Calculated properties

cubic lithium selenide (Li2Se) (space group Fm-3m) (at the lattice parameters of Li2S) was studied in r2SCAN, where its calculated E_gap equals 3.34 eV.
chalcopyrite LiGaTe2 (space group I-42d) (at 1 GPa) was studied in PET-OMAD-S (machine-learned potential), where its average volume per atom equals 28.4 Å³ per atom.
Within PET-OMAD-S (machine-learned potential), matlockite-type BaFI (space group P4/nmm) is found to have a B_0 of 29 GPa. Measurements on BaFI (P4/nmm) find a bulk modulus of 36 GPa (powder, high-pressure X-ray diffraction).
Within LDA, rhombohedral Zn2STe (space group R3m) (-1.5% uniaxial strain parallel to [0001]) is found to have a directional harmonic mean hole mass ⟨1/m_h*⟩⁻¹ of 0.200 mₑ, a strain energy of 1.591 meV atom⁻¹ and an applied uniaxial stress (σ > 0 for tension) of -1.451 GPa.
Within SCAN, LiIr (space group P-6m2) (remark: doubtful) is found to have an average Fermi velocity of 4.831 10⁵ m/s.
Within PBEsol, trigonal niobium subcarbide (Nb2C) (space group P-3m1) (under an applied pressure of 6 GPa) is found to have a cell parameter a of 3.085 Å, a c of 4.905 Å, a density of 8.123 g/cm^3, an average nearest-neighbor distance ⟨d_NN⟩ of 2.167 Å, a d_min(Nb–first shell) of 2.167 Å and a distance from niobium to the furthest atom in its first coordination sphere of 2.167 Å. Experiment gives Nb2C (Mo2C type, P-3m1) at ambient pressure a density of 7.85 g/cm³ (x-ray). Experiment gives Nb2C (Mo2C type, pseudohexagonal, P-3m1) at ambient pressure a = 3.128, c = 4.974 Å.
rock-salt potassium hydride was studied in PBEsol, where its calculated lowest direct bandgap equals 3.249 eV.
Within HSE06@PBE, alpha-lithium metaaluminate (space group R-3m) (under an applied pressure of 3 GPa) is found to have a calculated E_gap of 8.51 eV.